Simulation summary

| crystal | symmetry | system | experimental value | functional | remark | result |
|---|---|---|---|---|---|---|
| diamond cubic Si | Fd-3m | (001) surface, 5.4 Å film, hydrogen-capped | - | HSE06@PBE | - | electron affinity χ 3.1 eV |
| ZnCd₂Te₃ | Imm2 | (100)-oriented surface, thickness t = 4.5 Å | - | HSE06@PBE | - | electron affinity χ 3.0 eV |
| VHfO₄ | Pmn2₁ | neutral O vacancy (next to 1 V), simulation box of 24 atoms | - | PBE | doubtful: a label or description may not fit the structure that was computed | net magnetic moment of the simulation cell (spin only) 6 Bohr magnetons; maximum local spin moment 1.692 Bohr magnetons |
| MoTiC₂ | R3̄m | substitutional B on the C site, sublattice concentration 1/14 | - | PET-OMat-S (machine-learned potential) | - | ΔE_sub 0.1 eV |
| rock-salt NaCl | Fm-3m | (110) surface, 11.9 Å film | bulk NaCl (NaCl type, Fm-3m): band gap = 8.5 eV | r2SCAN+D3(BJ) | - | calculated minimum direct band gap 5.178 eV |
| InSe | R3m | nanosheet, 1L | bulk InSe (rhombohedral, R3m): smallest direct gap = 1.35 eV | PBE+D3(BJ) | - | calculated minimum direct band gap 1.752 eV |
| TaS₂ | R3̄m | nanosheet, 2 monolayers | TaS2 (P63/mmc): work function = 5.6 eV | PBE+D3(BJ) | - | vacuum work function 5.1 eV |
| LaRhSi3 | I4mm | (100) surface, 10.6 Å film | - | r2SCAN | - | vacuum work function 3.8 eV |
| MnNi | R3̄m | (101̄0)-oriented surface, thickness t = 4.9 Å | - | PBEsol | doubtful | vacuum work function 4.8 eV |
| GaBSb2 | P3m1 | Pb substituting for Ga, 25% Pb | - | PBEsol | - | average bond length at the dopant site (4 nearest neighbors) 3.000 angstrom; ΔV/V (per-atom volumes) -0.539 % |
| Bi₄SeS₅ | P2₁/m | - | - | PBE | doubtful | hole conductivity effective mass (directional harmonic mean) 0.952 m₀ |
| wurtzite ZnTe | P6₃mc | (112̄0)-oriented surface, thickness t = 8.6 Å | ZnTe (F-43m): surface energy = 0.56 J/m² ((110) face, fracture energy, fracture experiments) | PBE | doubtful: it includes the strain energy of another functional's geometry | surface formation energy 0.2 J m⁻² |